tetragonal Au2 Cd1 Sc4 Tl1 in P4/mmm ((2+2) SL) was studied in WC, where its N(E) within ~0.4 eV of EF equals 0.912 states/eV per atom.
Within HSE06, trigonal Al1 As1 Cs1 H1 in P3m1 is found to have a crystal density of 3.940 g/cm^3, a mean nearest-neighbor separation of 2.152 Å, a length of lattice vector a of 4.145 Å, a unit cell dimension c of 6.680 Å and an average distance d_avg from As to the 3 nearest atoms of 2.506 Å.
Within PET-OMat-S (machine-learned potential), monoclinic Al1 Co1 Fe2 Sc2 in C2/m is found to have a shear modulus (VRH average) of 52.52 GPa, a VRH Young's modulus of 135.3 GPa, a highest Gamma-point phonon wavenumber of the calculated cell of 402.9 cm^-1, a Poisson's ratio (Voigt–Reuss–Hill average) of 0.288, a longitudinal wave speed cL in a polycrystal of 5.726 km s⁻¹ and a vt (polycrystal) of 3.125 km s⁻¹.
Within PBEsol, CoNiSi2 in Pmm2 (1 + 1 superlattice) is found to have a volume per atom of 11.1 Å³ per atom.
Measurements on Ir3 Nb1 (Pm-3m) find a volume of 14.75 Å³/atom (diffraction). hexagonal Ir3 Nb1 in P63/mmc was studied in r2SCAN, where its volume per atom equals 14.9 Å³ per atom.
Within r2SCAN, orthorhombic B2 Ti1 V1 in Pmc21 ((1+1) SL) is found to have a crystal density of 5.105 g/cm^3, a mean nearest-neighbor separation of 2.031 Å, a length of lattice vector a of 2.992 Å, a lattice constant b of 4.455 Å, a unit cell dimension c of 5.878 Å and an average distance d_avg from Ti to the 7 nearest atoms of 2.331 Å.
tetragonal Pd1 V5 in P4/mmm was studied in AM05, where its reflectance at 589 nm equals 60.38 %, its index of refraction n for 589 nm light equals 3.234, its imaginary part of the refractive index at 589 nm equals 3.837, its index of refraction n for 193 nm light equals 0.931 and its imaginary part of the refractive index at 193 nm equals 2.401.
cubic Nb1 Ta1 V4 in F-43m was studied in PBEsol, where its N(E) within ~0.4 eV of EF equals 1.292 states/eV per atom.
Within WC, orthorhombic F6 Fe1 Na2 Zn1 in Amm2 ((2+2) SL) is found to have a magnetic moment per atom of 0.40 μB/atom.
Within WC, PdSe2 in Pa-3 (remark: doubtful: it includes the strain energy of another functional's geometry) is found to have a formation enthalpy of -0.30 eV atom⁻¹.
Within rSCAN, cubic Li1 Pd2 in Fd-3m (remark: doubtful: it includes the strain energy of another functional's geometry) is found to have a formation enthalpy of -0.22 eV atom⁻¹.
Within HSE06, HfZrTeSe in Pm (2 + 2 superlattice) is found to have a calculated band gap of 0.00 eV.
rhombohedral Gd1 K1 S2 in R-3m was studied in r2SCAN, where its magnetic moment per atom equals 1.75 μB/atom.
Y2PtAl in Amm2 was studied in HSE12, where its N(E) within ~0.4 eV of EF equals 0.640 states/eV per atom.
NiAs-type titanium(II) selenide was studied in N12, where its N(E) within ~0.4 eV of EF equals 0.580 states/eV per atom.
Within MS-PBEl, Ru2BC in P-6m2 (3 + 3 superlattice) is found to have a volume per atom of 9.9 Å³ per atom.